DFT-PBEsol predicts that LiHg3 (P63/mmc, no. 194) ((0001) plane strained biaxially by +3.6%) has an electronic density of states near the Fermi level (within about 0.2 eV) of 0.294 states/eV per atom and a mean in-plane normal stress in the tension-positive convention of 1.398 GPa.
SevenNet-0 (machine-learned potential) predicts that TiNb2TaO8 (Pm, no. 6) ((010) plane strained biaxially by +3.6%) has an E_strained − E_unstrained of 26.50 meV atom⁻¹ and a mean in-plane normal stress in the tension-positive convention of 9.055 GPa.
PBE+D3(BJ) predicts that VReSTe3 (P3m1) has an electronic density of states near the Fermi level (within about 0.2 eV) of 0.835 states/eV per atom.
DFT-PBEsol gives Fe2MnNi2 (R-3m) (remark: doubtful) a ΔE_f of 0.01 eV/atom.
PBE0@PBE gives an atomically thin sheet of InGaS2 a computed lowest direct band-gap energy E_dir of 3.695 eV.
MACE-MPA-0 (machine-learned potential) predicts that BaCdPF (P4/nmm, no. 129) has a volume of 23.3 Å3/atom.
PET-MAD-S 1.6 (machine-learned potential) predicts that ZrWTe8 (P422, no. 89) (constrained to the TiWTe8 lattice) (remark: without LO-TO splitting) has a maximum zone-center phonon frequency (no LO-TO splitting) of 198 cm-1.
DFT-PBEsol predicts that BaMgOS (Cmcm, no. 63) has a volume of 19.8 Å3/atom.
As measured, NiAl (Pm-3m) has a bulk modulus of 158 GPa. PW91 predicts that B2 nickel monoaluminide has a bulk modulus B of 160 GPa.
DFT-PBE predicts that AgAu2N (P4/mmm, no. 123) ((001) plane strained biaxially by -1%) has a volume of 20.0 Å3/atom.
LDA (VWN) gives MgMn2Se4 (Fd-3m) a largest on-site spin moment of 2.178 Bohr magnetons.
DFT (LDA) predicts that PbSnP2 (R3m, no. 160) ((0001) biaxial strain, ε_∥ = +4.5%, ε_⊥ = 0) has an E_strained − E_unstrained of 34.05 meV atom⁻¹ and a mean in-plane normal stress in the tension-positive convention of 3.697 GPa.
DFT-PBE gives NbNBr (P-3m1, no. 164) an electronic density of states near the Fermi level (within about 0.4 eV) of 0.573 states/eV per atom.
HSEsol predicts that titanium disulfide (P-3m1, no. 164) (constrained to the HfS2 lattice) has a computed lowest direct band-gap energy E_dir of 1.019 eV.
PBE+U gives Co4CrSbO8 (C2/m) a ΔE_f of -1.69 eV/atom.
Experimentally, Mo (Im-3m) has a shear modulus of 117 GPa (297 K), a Young's modulus of 324 GPa (wire), a C11 of 460 GPa (bcc, single crystal, 298 K) and a C12 of 176 GPa (single crystal, 293 K, ultrasonic). DFT-PBE gives Mo (Im-3m) an electronic density of states near the Fermi level (within about 0.2 eV) of 0.636 states/eV per atom, an average Fermi velocity of 7.658 10⁵ m/s, a Voigt–Reuss–Hill shear modulus of 117.5 GPa, an E_Hill of 305.9 GPa, a stiffness matrix element C11 of 453.9 GPa and a stiffness matrix element C12 of 158.4 GPa.